Experiment gives ZnTe (F-43m) a shear modulus of 23.4 GPa, a Young's modulus of 61 GPa (literature aggregate value) and a Poisson's ratio of 0.3. rock-salt ZnTe [Fm-3m] was studied in PET-OMAD-S (machine-learned potential), where its shear modulus (Hill average) equals 21.83 GPa, its Young's modulus (Hill average) equals 58.10 GPa, its elastic constant C11 equals 116.6 GPa, its elastic constant C12 equals 27.48 GPa, its elastic constant C44 equals 12.94 GPa and its Poisson's ratio (Hill average) equals 0.331.

rock-salt potassium iodide (ε_[110] = -1%, uniaxial) was studied in PET-MAD-S 1.6 (machine-learned potential), where its energy relative to the unstrained cell equals 0.181 meV/atom and its uniaxial stress, positive in tension equals -0.134 GPa.

Al8 Co4 Sc1 [I4/mmm, #139] was studied in PBEsol, where its density of states within about 0.4 eV of the Fermi level equals 0.649 states/eV per atom.

Experiment gives InP (F-43m) a band gap of 1.35 eV (cubic (-43m)). indium(III) phosphide was studied in GW (G0W0 from PBE), where its calculated band gap equals 1.2 eV.

HfZrTi2O8 [Pmm2] was studied in r2SCAN+D3(BJ)-ATM, where its volume equals 13 Å³ per atom.

Within PBE, WO2 [P42/mnm] (on the lattice of HfO2) is found to have a density of states within about 0.2 eV of the Fermi level of 0.884 states/eV per atom.

Within PBEsol, C1 Hf3 P3 Zr1 [Amm2, #38] is found to have a density of states within about 0.2 eV of the Fermi level of 0.342 states/eV per atom.

Ba1 O9 Sr2 Ti3 [P-3m1, #164] was studied in HSE06, where its calculated band gap equals 3.3 eV.

C3 Ti5 W1 [Cm, #8] (sheared by +2.25% between the [010] and [100] axes) was studied in PBEsol, where its density of states within about 0.2 eV of the Fermi level equals 0.616 states/eV per atom, its energy relative to the unstrained cell equals 2.529 meV/atom and its shear stress equals 2.790 GPa.

CuPt-ordered Ga2AsSb [R3m] was studied in LDA (remark: doubtful), where its density of states within about 0.2 eV of the Fermi level equals 0.036 states/eV per atom.

Within PBEsol+D3(BJ), Cd3BeSe3Te [P3m1] is found to have a calculated band gap of 0.9 eV.

C1 Cr1 N1 Ti1 [R3m, #160] was studied in PBE, where its lattice constant a equals 3.004 Å, its lattice constant c equals 14.33 Å, its density equals 5.598 g/cm³ and its mean distance to the nearest neighbour equals 2.072 Å.

Within PW91, a nanosheet of ordered MoSe₀.₅S₁.₅ (uniaxial Δa/a0 = +1.6% at fixed transverse dimensions, with a the shortest lattice vector) is found to have an ionization potential of 5.8 eV.

Within rev-vdW-DF2, ordered MoS₀.₅Se₀.₂₅Te₁.₂₅ [P3m1, #156] is found to have an energy of formation of -0.5 eV per atom.

silicon dioxide [C2, #5] was studied in revPBE (remark: doubtful), where its hole mass (harmonic mean over directions) equals 4.578 m_e.

ordered Mg₀.₆₂₅Zn₀.₃₇₅O [R3m, #160] ((0001) biaxial strain, ε = -0.75%) was studied in rigid-ion Morse (force field), where its energy relative to the unstrained cell equals 1.227 meV/atom and its mean in-plane stress, positive in tension equals -2.829 GPa.

Within BLYP, Co2 Ge2 Pd1 Ru1 [P-6m2, #187] (20 GPa) is found to have a density of states within about 0.2 eV of the Fermi level of 0.822 states/eV per atom and a largest spin moment on one atom of 0.001 μB.

Ag3 Cu2 Ni1 Sn2 [Pmm2, #25] ((010) biaxial strain, ε = -0.5%) was studied in LDA, where its density of states within about 0.2 eV of the Fermi level equals 0.337 states/eV per atom and its mean in-plane stress, positive in tension equals -0.860 GPa.

Ag1 Ni2 Sn1 [Fm-3m, #225] ((110) biaxial strain, ε = +1.2%) was studied in PET-OMat-S (machine-learned potential), where its volume equals 15 Å³ per atom.

Within r2SCAN+rVV10, hafnium orthosilicate [P-6m2, #187] (remark: doubtful) is found to have a hole mass (harmonic mean over directions) of 2.109 m_e.

ZrTa4C5 [C2/m] was studied in PET-OMat-S (machine-learned potential), where its bulk modulus equals 291 GPa.

Experimentally, BaSe (Fm-3m) has a highest zone-centre phonon of 100 cm⁻¹ (infrared reflection TO mode). Within r2SCAN, rock-salt barium monoselenide [Fm-3m, #225] (remark: without LO-TO splitting) is found to have a top optical phonon of 107 cm⁻¹.

Within PBEsol, ordered Ga₀.₆Al₀.₄Sb [R3m, #160] (uniaxially strained by +3% along [1-100], zero transverse strain) is found to have an energy relative to the unstrained cell of 7.219 meV/atom and a uniaxial stress, positive in tension of 2.666 GPa.

Within PBE, LaYFe2O6 [P4/mmm] is found to have a volume of 11 Å³ per atom.